DFT results

Mn2Fe2Al7 (space group C2/m) | PET-OMat-S (machine-learned potential) | lowest optical-branch frequency at the BZ center (negative for an imaginary mode): 140.3 cm^-1
Nb1 S3 Te3 W2 (space group Cm) | r2SCAN+D3(BJ) | minimum first-shell distance around S: 2.380 Å | longest S–neighbour distance in the first coordination sphere: 2.447 Å
C4H4AlI3N2 (space group P-1) | r2SCAN+rVV10 | cell volume per atom: 19.1 Å^3/atom
PdPtCu2O4 (space group P2/m) | MACE-MPA-0 (machine-learned potential) | formation energy from the elements: -0.50 eV atom⁻¹
V3 W4 (space group R3̄) | PET-OMAD-S (machine-learned potential) | formation energy from the elements: -0.08 eV atom⁻¹
Pt1 S4 Sn1 (space group Imma) | PBEsol | hole effective mass (harmonic mean over directions): 0.636 mₑ
FePd3Cu (space group Cmcm) | r2SCAN | net magnetic moment μ: 0.83 μB per atom
Sc8 Se3 Si4 Te1 (space group R3̄m) | GAM | bulk modulus: 69 GPa
As2 Ba1 Sb1 (space group C2/m), at 1 GPa | r2SCAN | unit-cell parameter a: 10.30 Å | b: 7.978 Å | lattice parameter c: 6.232 Å | density: 5.748 g/cm³ | nearest-neighbor distance averaged over all atoms: 2.715 Å | minimum first-shell distance around As: 2.461 Å
Ir1 Nb1 O6 Sr2 (space group Fm3̄m) | PBEsol | G_VRH: 76.57 GPa | E_Hill: 203.4 GPa | c11: 384.9 GPa | c12: 103.7 GPa | c44: 49.72 GPa
C₁₀H₁₀Cl₂CdN₆O₂ (space group P1̄) | PET-OMat-S+D3(BJ) (machine-learned potential) | lowest optical-branch frequency at the BZ center (negative for an imaginary mode): 35.85 cm^-1
K2Fe2AlGaH12 (space group C2), +3% biaxial strain in the (001) plane | PET-OMAD-S+D3(BJ) (machine-learned potential) | strain energy per atom: 3.388 meV per atom | mean in-plane stress σ_∥ (positive = tensile): 1.996 GPa
Hg1 Mg2 Sn2 Te5 (space group Cm) | PBEsol | electronic DOS in a window of about ±0.2 eV centered on the Fermi energy: 0.259 states/eV per atom
Ge1 O3 Sn1 (space group Cmcm) | r2SCAN | formation energy from the elements: -1.49 eV atom⁻¹
Sn2GeSe3 (space group C2/c) | r2SCAN | formation energy from the elements: -0.31 eV atom⁻¹
Hf1 Pd3 (space group Pm3̄m) | LAK | formation energy from the elements: -0.73 eV atom⁻¹ [observed: Hf1 Pd3 (P63/mmc): formation enthalpy = -354 kJ/mol]
P1 Sn1 Ti2 (space group P6₃/mmc) | PET-MAD-S 1.6 (machine-learned potential) | cell volume per atom: 17.9 Å^3/atom
Cd1 Sn1 Te4 Zn2 (space group I4̄) | HSE06 | formation energy from the elements: -0.40 eV atom⁻¹
Fe1 In1 Ru1 Ta1 (space group F4̄3m) | HISS (remark: without LO-TO splitting) | maximum zone-center phonon frequency (no LO-TO splitting): 271 cm^-1
Co1 Ni1 Pt1 (space group P3m1) | AM05 | net magnetic moment μ: 0.93 μB per atom
Lu1 Ni1 Pb1 (space group P6₃mc), at 4 GPa | optB88-vdW | electronic DOS in a window of about ±0.2 eV centered on the Fermi energy: 0.726 states/eV per atom
Mn3PtNi2 (space group Cmmm) | PBEsol (remark: not the ground state) | theoretical energy band gap: 0.00 eV
Cu1 Ni4 Sc1 (space group F4̄3m) | SevenNet-l3i5 (machine-learned potential) | G_VRH: 75.83 GPa | E_Hill: 201.6 GPa | c11: 274.6 GPa | c12: 157.9 GPa | c44: 90.35 GPa | isotropic Poisson ratio (VRH): 0.329
Bi2 O6 Ru1 Ti1 (space group R3̄m) | r2SCAN | unit-cell parameter a: 5.484 Å | lattice parameter c: 14.78 Å | density: 8.579 g/cm³ | nearest-neighbor distance averaged over all atoms: 2.049 Å | minimum first-shell distance around Ru: 2.069 Å | longest Ru–neighbour distance in the first coordination sphere: 2.069 Å
Ba1 K1 P1 (space group F4̄3m), +2.4% biaxial strain in the (110) plane, other dimensions held | QSGW | theoretical energy band gap: 2.19 eV
C2 Mo1 Nb1 (space group P6̄) | PET-OMat-S (machine-learned potential) | formation energy from the elements: -0.20 eV atom⁻¹
ScRhPtSn (space group I-4m2), +4.5% biaxial strain in the (110) plane | r2SCAN | ε_⊥ (normal to the (110) plane): -2.260 %
Ge2 Pt2 Ru5 Si2 (space group P3m1), at 5 GPa | r2SCAN | ΔV/V_0: -2.220 %
Hf3TiC2Te2 (space group P-3m1) | r2SCAN | electronic DOS in a window of about ±0.4 eV centered on the Fermi energy: 0.254 states/eV per atom
Ga1 Ir1 Ti1 (space group P6₃/mmc) | MACE-MPA-0 (machine-learned potential) | c44: 22.62 GPa | isotropic Poisson ratio (VRH): 0.385 | polycrystalline longitudinal elastic wave velocity v_l: 4.327 km s⁻¹ | shear sound speed (polycrystalline): 1.875 km s⁻¹ | Debye temperature derived from elastic moduli: 255.8 K
C₆H₄F₄Br₂N₂ (space group P1̄) | r2SCAN+D3(BJ) | cell volume per atom: 13.3 Å^3/atom
HfVS4 (space group P-3m1) | rVV10 | cell volume per atom: 20.4 Å^3/atom